Simulation summary

Within optB88-vdW, α-P4S3 is found to have a lattice constant a of 10.533 Å, a lattice constant b of 9.618 Å and a lattice constant c of 13.642 Å. As measured, P4S3 (Pnma) has a = 10.456, b = 9.548, c = 13.625 Å (diffraction, on the paper's own axes).
Within PBE+D3, monoclinic ZnWO4 is found to have a longitudinal speed of sound of 5.23 km/s, a transverse speed of sound of 2.54 km/s and a Debye temperature of 376 K.
Within PET-OMATPES (a learned potential that was trained on r2SCAN), at its own relaxed structure and not DFT's, orthorhombic Pd-Al compound Pd2Al (space group #62) is found to have an energy of formation of -0.84 eV/atom.
Within PBEsol+U, monoclinic manganese tungsten oxide MnWO4 (space group #13) (remark: of the electrons alone, at long wavelengths, on the crystal relaxed again in that, with a U of 3.9 eV on Mn and 6.2 eV on W) is found to have a refractive index of 2.29 and a birefringence of 0.167. In experiments on it, the refractive index is 2.22 (huebnerite, at 589 nm) and the size of the birefringence is 0.13 (hübnerite, single crystal, at 589 nm).
Within OFR2, β-PbF2 is found to have a lattice constant a of 5.887 Å. Experimentally, it has a = 5.946 Å (β, fluorite, 298 K).
covellite CuS (space group P63/mmc) was studied in LAK (remark: the same as without the splitting, since it is a metal in LAK), where its highest phonon at Γ with LO-TO splitting equals 459 cm⁻¹.
OsAl2 (space group I4/mmm) was studied in r2SCAN-L, where its volume equals 13.8 Å³/atom.
Within AM05, alpha-BeBr2 (remark: it relaxed far from the starting structure) is found to have a volume of 67.7 Å³/atom. As measured, it has a volume of 26.77 Å³/atom (diffraction).
Within r2SCAN+D4, tetragonal ThOSe (space group #129) is found to have an energy of formation of -3.27 eV/atom.
CuSO4 (space group Pnma) was studied in HSE06 hybrid DFT, where its volume equals 11.6 Å³/atom. When CuSO4 (Pnma) is measured, the volume is 11.30 Å³/atom (diffraction).
α-Zr was studied in BEEF-vdW, where its isotropic shear modulus equals 37.1 GPa, its isotropic Young's modulus equals 98.5 GPa, its isotropic Poisson's ratio equals 0.327, its elastic constant C11 equals 150 GPa, its elastic constant C12 equals 62.5 GPa and its elastic constant C13 equals 65.6 GPa. When it is measured, the shear modulus is 33 GPa (hexagonal), the Young's modulus is 96 GPa (hcp), the Poisson's ratio is 0.331 (sound velocities), the C11 is 143.4 GPa (single crystal, ultrasonic), the C12 is 72.8 GPa (single crystal, ultrasonic) and the C13 is 65.3 GPa (single crystal, ultrasonic).
Within vdW-DF3-opt2, demicheleite-(Br) (BiSBr) is found to have a lattice constant a of 8.185 Å, a lattice constant b of 4.063 Å and a lattice constant c of 9.781 Å. Experiment gives it a = 8.02, b = 4.01, c = 9.7 Å (diffraction, on the paper's own axes).
Within vdW-DF3-opt2, wurtzite CdS (space group #186) is found to have a theoretical band gap of 1.00 eV. Experiment gives it a band gap of 2.42 eV (wurtzite, at Γ).
Within RPBE, CdI2-type VCl2 (space group P-3m1) (remark: it relaxed far from the starting structure) is found to have a volume of 27.8 Å³/atom.
orthorhombic CuSe3Br (space group #53) was studied in PET-MAD, Reuss's bound at 300 K, on a structure that the potential relaxed and DFT didn't, where its bulk modulus equals 15 GPa.
Within LC-ωPBE, trigonal europium magnesium antimonide EuMg2Sb2 (space group #164) (on the r2SCAN+rVV10 structure) is found to have a theoretical band gap of 4.88 eV.
Within DFT (PBE), NaCl-type UN is found to have a lattice constant a of 4.869 Å. When it is measured, a = 4.89 Å (rocksalt, 300 K).
LuFe2O4 (space group R-3m) was studied in r2SCAN meta-GGA, where its theoretical least direct gap equals 0.46 eV. Experimentally, it has an optical gap of 0.5 eV (roughly, the onset of charge transfer from Fe²⁺ to Fe³⁺, at an unstated temperature, from optical transmittance, on a single crystal).
NaCl-type ThS was studied in r2SCAN+D4, where its lattice constant a equals 5.706 Å. In experiments on it, a = 5.67 Å (NaCl type).
hexagonal Sc-Al compound Sc2Al (space group #194) was studied in MS2, where its lattice constant a equals 4.872 Å and its lattice constant c equals 6.187 Å. Measurements on it find a = 4.888, c = 6.166 Å (Ni2In type, powder, X-ray diffraction).
Cs2PdSe8 (space group I41/acd) was studied in r2SCAN meta-GGA, where its volume equals 34.8 Å³/atom.
orthoferrite SmFeO3 (space group Pnma) was studied in optB86b-vdW, where its volume equals 11.6 Å³/atom. Measurements on SmFeO3 (Pnma) find a volume of 11.63 Å³/atom (diffraction).
Within BLYP, AuBe5-type ZrNi5 is found to have a longitudinal speed of sound of 5.59 km/s, a transverse speed of sound of 2.92 km/s and a Debye temperature of 411 K. In the lab, it shows a Debye temperature of 485 K (AuBe5 type).
Within r2SCAN meta-GGA, monoclinic LiSrBO3 (space group #14) is found to have a cohesive energy of 5.85 eV per atom.
Within LAK, pyrochlore Sn2Ta2O7 is found to have a volume of 14.0 Å³/atom. Experiment gives it a volume of 13.04 Å³/atom (diffraction).
Within r2SCAN+rVV10, trigonal Li2ZrF6 (remark: the highest of several in any direction) is found to have a LO phonon at Γ of 643 cm⁻¹.
CaCl2-type CaBr2 (space group Pnnm) was studied in r2SCAN-L, where its theoretical least direct gap equals 4.91 eV.
Within B3LYP, NaCl-type KH is found to have a lattice constant a of 5.708 Å. Experimentally, it has a = 5.708 Å (fcc).
CaCu5-type LaNi5 was studied in r2SCAN, at 300 K with vibrations, where its volume equals 14.1 Å³/atom. Measurements on it find a volume of 14.42 Å³/atom (diffraction).
cubic Co-Mn-Sn compound Co2MnSn (space group #225) was studied in r2SCAN+D3, where its net moment equals 1.29 μB/atom. In the lab, it shows a saturation moment per atom of 1.27 μB.
Within vdW-DF-cx, monoclinic Sm2Mn3Sb4S12 (space group #12) (remark: in its own antiferromagnetic order; 4f moments left out) is found to have a net moment of 0.00 μB/atom.
Within G₀W₀@HSE06, rhombohedral B4C (on the r2SCAN structure) is found to have a theoretical band gap of 2.86 eV. In the lab, it shows a band gap of 2.09 eV (optical measurements).